Simulation summary

Crystal, Symmetry, System, Functional, Atomic volume [Å^3/atom], measured
t-selenium, -, +0.8% biaxial strain in the (0001) plane, optB88-vdW, 26.5, unstrained Se (P3121): volume 26.10 Å³/atom (diffraction)
rhombohedral potassium iodate, -, started as R3m, SevenNet-0 (machine-learned potential), 18.8, KIO3 (P1): volume 17.76 Å³/atom (diffraction)
sodium arsenide, "P6_3/mmc, No. 194", -, PET-OMAD-S (machine-learned potential), 24.9, volume 25.17 Å³/atom (diffraction)
cubic calcium hafnate, -, at 8 GPa, SevenNet-l3i5 (machine-learned potential), 13.2, -
Br5CsPbSn, "Fmmm, No. 69", -, PBE, 37.2, -
Pd2Ni2GeSi3, Pm, +0.75% biaxial strain in the (010) plane, r²SCAN, 13.8, -
V2HfCN2, P3m1, -, vdW-DF-cx, 9.8, -
Cu12EuPt, "Fm-3c, No. 226", -, PBE+U, 14.6, -
zinc-blende beryllium oxide, -, -, PBEsol, 6.9, BeO (P63mc): volume 6.90 Å³/atom (diffraction)
Lu2ScAlO6, R-3, -, PBEsol, 11.2, -
Hg-1223 (Ba2Ca2Cu3HgO8), -, +2.4% uniaxial strain along [100], PBEsol, 14.7, -
F2INaO2, "Cmcm, No. 63", -, PBEsol, 15.6, "volume 15.43 Å³/atom (293 K, diffraction)"
strontium gallium tantalate, "I4/m, No. 87", -1% uniaxial strain along [001], PBEsol, 12.2, "unstrained Sr2GaTaO6 (I4/m): volume 12.27 Å³/atom (298 K, diffraction)"
Ge2HfO8Zr, "I-4, No. 82", -1% uniaxial strain along [110], PBE, 10.6, -
ε-Ag3Sn, -, -, SevenNet-l3i5 (machine-learned potential), 19.5, volume 18.49 Å³/atom (diffraction)
F2HfMoN2, "P-4m2, No. 115", -, revPBE, 11.4, -
Cd2Mg2NiZn, "F222, No. 22", -1% uniaxial strain along [100], PBEsol, 17.4, -
Mo3N4Nb, "P2/m, No. 10", -, r²SCAN, 10.2, -
GeSi3, "Cm, No. 8", -, GFN1-xTB (tight binding), 22.5, -
bct tin, "I4/mmm, No. 139", started as Immm, r²SCAN, 27.2, volume 29.51 Å³/atom (diffraction)
F7VY, "P2_1/m, No. 11", -, PBE+U, 14.9, -
copper(II) iodide, "P4/mmm, No. 123", -, LDA, 36.0, -
TiNbCu4, Amm2, -1% biaxial strain in the (001) plane, PBEsol, 13.1, -
LiRh, "P-6m2, No. 187", -, CHGNet 0.3.0 (machine-learned potential), 13.4, -
silver ferrite, "Cmcm, No. 63", -, PBE, 12.7, AgFeO2 (R-3m): volume 12.39 Å³/atom (diffraction)
HgZn3SeTe3, P3m1, at 3 GPa, PBEsol, 26.6, -
Hf3S4Se2, "P-3m1, No. 164", -1% biaxial strain in the (0001) plane, PBE+D3(BJ), 22.1, -
TiMoCo, Ima2, -, r²SCAN, 14.0, -
cubic lutetium dihydride, -, -, r²SCAN, 10.4, volume 10.62 Å³/atom (diffraction)
B2MgO6Ti, "R-3, No. 148", -, SevenNet-0 (machine-learned potential), 9.4, -
HgSe2Zn, "P3m1, No. 156", at 1 GPa, Stillinger-Weber (force field), 24.9, -
F3NbRb, "Pm-3m, No. 221", at 12 GPa, r²SCAN, 14.4, -